DFT results

compound  space group  theory  volume per atom [Å3/atom]  experiment
Cu3AuZn3  P-1, #2  r²SCAN  13  -
Zr2NiGa3  Cm, #8  r²SCAN  17  -
Ba3SiBr2  C2/m, #12  r2SCAN+rVV10  39  -
La2Pd3Zn4Al  P-4m2, #115  r²SCAN  19  -
Ta3VSe8  R-3m  r2SCAN+rVV10  23  -
La2GdB10O19  C2, #5  r²SCAN  10  -
C6H16FeN2O6P2  P-1, #2  r2SCAN+rVV10  9  volume 9.87 Å³/atom (183 K, diffraction)
CaLaZnSi3  Fmmm, #69  r²SCAN  21  -
Ca3Be6(B3O10)(BO3)2F  P63/m  r²SCAN  9  volume 8.70 Å³/atom (153 K, diffraction)
Hf3Ni2Pd2P4  Pm, #6  r²SCAN  16  -
Nb8Ga  Fmmm, #69  r²SCAN  18  -
Cs2Cd2Po2S  C2/m  r2SCAN+rVV10  38  -
Rh2TaIn  I4/mmm, #139  r²SCAN  16  -
Mg2Pd3Sb2  R3m, #160  r²SCAN  19  -
Rb3V3O8  P-3m1, #164  r2SCAN+U  16  -
Cs2ReClF5  I4mm, #107  r²SCAN  23  -